Simulation summary

compound  space group  system  functional  result
Ga16 O40 Si1 Sn7  Pmm2  -  r2SCANh  magnetization M 0.0 Bohr magnetons per atom
W2Be3Si  P4332  (110) surface  r2SCAN meta-GGA  vacuum work function 4.8 eV
RbPtGa4Ge2  P4/mmm  -  r2SCAN+rVV10  bulk modulus 37 GPa
Ba3 Be4 C2 Ca1 N8  P4/nbm  site: Ba1  an estimate of Ce³⁺'s light (PBEsol ΔSCF and a learned potential's force constants)  predicted Stokes shift ΔS of the Ce³⁺ activator 0.52 eV; est. emission FWHM per band (Ce³⁺ doublet, 300 K) 295 meV